Calculated properties

| formula | symmetry | case | theory | remark | result | lab value |
|---|---|---|---|---|---|---|
| ilmenite CdSnO3 | R-3 | (0001) surface, 15.0 Å film | PBEsol | - | surface energy 0.58 J/m2 | - |
| romarchite (SnO) | - | neutral missing O atom (v(O)), O-rich chemical potentials, 32 atoms per supercell, biaxial ε∥ = -0.75% in (001) | MACE-MPA-0 (machine-learned potential) | doubtful: it includes the strain energy of another functional's geometry | formation energy 3.78 eV | - |
| BP | P6_3/mmc | sheet, 1-layer-thick film | PBEsol | - | ionization energy 5.17 eV | - |
| LiSi2N3 | Cmc2_1 | - | r2SCAN | - | theoretical band gap 5.74 eV | optical gap 6.4 eV (the energy of exciton creation, at an unstated temperature, by diffuse reflectance) |